Computed values

Q: What does DSH give for 2H-WS2 (P63/mmc)?
A: The theoretical width of the largest electronic gap close to E_F is 1.629 eV and the theoretical E_LUMO − E_HOMO is 1.629 eV.
When it is measured, the band gap is 1.4 eV (2H, bulk, indirect).

Task: estimate the DD-PBE0 result for La₂W₃O₁₂ (#15).
Answer: theoretical width of the largest electronic gap close to E_F 6.314 eV and theoretical E_LUMO − E_HOMO 6.314 eV

Task: estimate the r2SCAN result for calcium replacing lanthanum in orthorhombic LaInO₃ (#62) (site fraction 1/8) (remark: doubtful: the moment doesn't fit the electron count, so bands are partly filled on this k-mesh).
Answer: theoretical width of the largest electronic gap close to E_F 3.475 eV and theoretical E_LUMO − E_HOMO 0.000 eV

Task: estimate the r2SCAN result for mercury replacing bismuth in GeBi₂Te₄ (#166) (x_Hg = 12.5%).
Answer: theoretical width of the largest electronic gap close to E_F 0.936 eV and theoretical E_LUMO − E_HOMO 0.000 eV
Experimentally, undoped GeBi2Te4 (R-3m) has a band gap of 0.2 eV.